* ordered Ge₀.₉₃₇₅Si₀.₀₆₂₅ [No. 156], V(Ge)⁰ (site 2 of 15), 48-atom supercell: PBE (remark: doubtful) net spin moment of the cell 0.477 μB, largest spin moment on one atom 0.029 μB
* Na3YCl6 [R-3], (11-20) surface, 14.1 Å film: PBE calculated smallest direct gap 4.451 eV
* Ca4P2O [I4/mmm], (100) surface, 4.5 Å film: r²SCAN ionization potential 3.16 eV
* ordered W₀.₂₅Mo₀.₇₅S₂ [No. 25], V(Mo)⁰ (site 2 of 3), 24-atom supercell: rev-vdW-DF2 (remark: doubtful: the moment doesn't fit the electron count, so bands are partly filled on this k-mesh) calculated gap between filled and empty levels 0.000 eV
* bcc W, (111)-oriented surface, 5.5 Å thick film: PBEsol calculated band gap 0.00 eV [measured: bulk W (Im-3m): band gap = 0 eV (a metal, no gap)]
* Hg₃AsSe₃SI [No. 186]: LDA (remark: doubtful: it includes the strain energy of another functional's geometry) formation energy -0.24 eV per atom
* FeRu [No. 123], (110)-oriented surface, 7.3 Å thick film: RPBE (remark: doubtful) work function 4.71 eV
* alpha-Ta, (110)-oriented surface, 18.8 Å thick film: PBE density of states within about 0.2 eV of the Fermi level 1.359 states/eV per atom
* LuTaO₄ [No. 13], (001)-oriented surface, 5.2 Å thick film: PBEsol ionization potential 6.78 eV
* BiSb₃Se₃Te₃ [No. 8], freestanding sheet, number of layers: 2: HSE06 (remark: doubtful: the step to a band edge, which was taken from another method's bands, may not hold here) ionization potential 4.91 eV
* ordered Sn₀.₅Ge₀.₂₅Si₀.₂₅ [No. 156], Ge(Si)⁰ (next to 1 Ge and 3 Sn), 32-atom supercell: PBEsol density of states within about 0.4 eV of the Fermi level 0.153 states/eV per atom
* stannite Cu₂ZnGeS₄: PBEsol mean electron effective mass 0.10 electron masses
* Ba₂PCl [No. 166]: PBEsol volume 33.9 Å³ per atom [measured: volume = 35.15 Å³/atom (diffraction)]
* Sr2TiSnO6 [I4/m]: LDA volume 12.2 Å³ per atom
* SnSi₂ [No. 164], (112̄0)-oriented surface, 4.1 Å film with H-terminated surfaces: HSE06 calculated band gap 2.69 eV
* TiWCN [No. 156], Zr(Ti), Zr doping level: 25%: PBE (remark: doubtful) net spin moment of the cell 2.592 μB